Simulation summary

DFT (PBEsol) gives a neutral Se vacancy (Vac_Se) in a sheet of HfVS2Se2 (periodic cell with 36 atoms) (remark: doubtful) a work function of 5.24 eV.
HSE06 hybrid DFT predicts that a substitutional Ge impurity at the As site (Ge_As) in MgSnPAs [I212121] (1 out of 8) (remark: doubtful) has a calculated widest gap near the Fermi level of 0.604 eV.
vdW-DF2 predicts that a neutral native Hf interstitial (Hf_i) in Hf2Se3 [P-31c] (40-atom cell, Hf-rich growth conditions) has a formation energy of 1.74 eV.
In the lab, MgZn2O3 (alloy, P63mc) shows a band gap of 3.99 eV (film, optical transmission). HISS predicts that the (110) surface plane of MgZn2O3 [C2221] (d_slab = 8.6 Å) has a calculated smallest direct gap of 3.785 eV.
r2SCAN+SOC predicts that a neutral Hg vacancy (site 3 of 3) in Cd3Hg3S4Te2 [P3m1] (48-atom cell, from the pure elements) has a formation energy of 1.01 eV.
r2SCAN meta-GGA gives the (101) surface plane of Mg2GeSe4 [I-42m] (d_slab = 5.2 Å) a surface energy of 0.24 J/m2.
HSE06+D3(BJ) gives Zr2TiSe6 [P-3m1] a calculated widest gap near the Fermi level of 0.583 eV and a calculated gap between filled and empty levels of 0.583 eV.
r2SCAN meta-GGA gives the (10-10) surface plane of Sc3Pt2 [P-3m1] (d_slab = 11.8 Å) a surface energy of 1.81 J/m2.
DFT (PBEsol) predicts that MgRh3In2 [P-3m1] has an elastic constant C33 of 299.3 GPa, an elastic constant C44 of 69.33 GPa, a Poisson's ratio (Hill average) of 0.292, a longitudinal speed of sound in a polycrystal of 5.191 km/s, a transverse speed of sound in a polycrystal of 2.815 km/s and an elastic Debye temperature of 373.8 K.
DFT (PBEsol) gives RbLi2YCl6 [R-3] an elastic constant C33 of 24.12 GPa, an elastic constant C44 of 5.42 GPa, a Poisson's ratio (Hill average) of 0.281, a longitudinal speed of sound in a polycrystal of 3.361 km/s, a transverse speed of sound in a polycrystal of 1.854 km/s and an elastic Debye temperature of 201.6 K.
Measurements on bulk SrPd2Ge2 (I4/mmm) find a band gap of 0 eV (a metal, no gap). r2SCAN meta-GGA predicts that the (100) surface plane of SrPd2Ge2 [I4/mmm] (d_slab = 8.7 Å) has a calculated band gap of 0.00 eV.
HSE06 hybrid DFT predicts that neutral antisite Rh on the Sn sublattice (Rh_Sn) in YRh3Sn2 [P6mm] (periodic cell with 36 atoms) has a density of states within about 0.4 eV of the Fermi level of 0.376 states/eV per atom.